* HfNbO4 [I41md]: DFT-r2SCAN bulk elastic modulus 231 GPa
* Ba2InSe4 [P21/c]: r2SCAN+rVV10 bulk elastic modulus 34 GPa
* α-anhydrous cadmium sulfate [Pmn21]: DFT-r2SCAN bulk elastic modulus 69 GPa
* DyTiGe [P4/nmm]: DFT-r2SCAN bulk elastic modulus 93 GPa
* Sr5Fe5O14 [C2/m]: DFT-r2SCAN bulk elastic modulus 150 GPa
* Sc3As2S [P-3m1]: DFT-r2SCAN bulk elastic modulus 94 GPa
* CaAlB4 [Cmmm]: DFT-r2SCAN bulk elastic modulus 163 GPa
* ZrRu3B [Pm-3m]: DFT-r2SCAN bulk elastic modulus 252 GPa
* Mg3Ag4Sn [P4/mmm]: DFT-r2SCAN bulk elastic modulus 73 GPa
* B2 AuZn [Pm-3m]: DFT-r2SCAN bulk elastic modulus 137 GPa; vs observed: bulk modulus 138.4 GPa (single crystal, from measured elastic constants)
* Pd8Ga2Te [C2/m]: DFT-r2SCAN bulk elastic modulus 134 GPa
* Y7Pd2Te2 [Imm2]: r2SCAN+rVV10 bulk elastic modulus 65 GPa
* CaLaPd2In4 [Amm2]: DFT-r2SCAN bulk elastic modulus 72 GPa
* L12 Pt3Ag [Pm-3m]: DFT-r2SCAN bulk elastic modulus 222 GPa
* Ag2ZnGeTeS3 [Cm]: r2SCAN+rVV10 bulk elastic modulus 62 GPa
* MnAlCl6 [P1]: r2SCAN+rVV10 bulk elastic modulus 22 GPa